Calculated properties

compound; space group; system; theory; remark; atomic volume [Å3/atom]; experimental value
Sc4In2GaAlN8; Cm, No. 8; ε_[010] = +1.5%, uniaxial; PBEsol; -; 11.1; -
CuPt-ordered InGaSb2; -; -1.6% (0001) biaxial strain; PBE+D3(BJ); -; 31.6; -
Li2I3; R-3c, No. 167; -; PET-MAD-S 1.6 (machine-learned potential); -; 30.3; -
HfZrO4 (HZO); P-4m2, No. 115; P = 4 GPa; PBE; -; 11.1; -
rutile (titanium dioxide); -; ε_[001] = +0.75%, uniaxial; PET-MAD-S 1.6 (machine-learned potential); -; 10.4; unstrained TiO2 (P42/mnm): volume = 10.41 Å³/atom (diffraction)
Pb2SSe; P3m1, No. 156; -; PET-OMAD-S (machine-learned potential); -; 33.3; -
Ge2Ga2Te5; P-3m1, No. 164; +2.4% (0001) biaxial strain; rev-vdW-DF2; -; 27.5; -
V2CO; R-3m; -4.5% biaxial strain in the (0001) plane; PBE; -; 8.9; -
BeCd4Zn3Te8; Pm, No. 6; -2% (100) biaxial strain; PET-MAD-S 1.6 (machine-learned potential); -; 30.2; -
Sn3Sb4; Fd-3m, No. 227; P = 3 GPa; SevenNet-l3i5 (machine-learned potential); -; 33.3; -
VSClBr; Imm2, No. 44; -; PBE+D3(BJ); -; 22.4; -
SnGeSi6; P-42m, No. 111; -; PBE; -; 22.5; -
3R-MoSSe; R3m, No. 160; -2% (0001) biaxial strain; MACE-MPA-0+D3(BJ) (machine-learned potential); -; 18.1; -
AgScO2; P3m1; -; PBEsol; -; 14.9; -
WC-type TaC; P-6m2; -; r2SCAN; -; 11.5; TaC (Fm-3m): volume = 11.04 Å³/atom (diffraction)
Lu2ZrN2S2; P-6m2, No. 187; -; PBE; -; 18.2; -
Ge7Si3; R3m; -2% uniaxial strain along [11-20]; Tersoff (force field); -; 21.6; -
YTaBr7Cl; P1, No. 1; +1.2% (100) biaxial strain; PET-OMat-S+D3(BJ) (machine-learned potential); -; 32.7; -
SiSn; P63mc, No. 186; -; PBEsol; -; 26.9; -
La3RuAl2O9; P4/mmm, No. 123; -; MACE-MPA-0 (machine-learned potential); -; 11.6; -
AgSbTi2O6; R3, No. 146; -0.75% (0001) biaxial strain; LDA+U; doubtful: it relaxed to a cell whose proportions differ from the given one's by over 8%; 12.3; -
WP (tungsten phosphide); F-43m, No. 216; P = 10 GPa; AM05; -; 18.3; WP (Pnma) at ambient pressure: volume = 14.39 Å³/atom (diffraction)
Hf2CO; R-3m, No. 166; -; MACE-MPA-0 (machine-learned potential); -; 12.2; -
LaCuOSe (lanthanum copper oxyselenide); P4/nmm, No. 129; -1.5% (110) biaxial strain; PET-MAD-S 1.6 (machine-learned potential); -; 17.8; unstrained LaCuOSe (P4/nmm): volume = 18.19 Å³/atom (diffraction)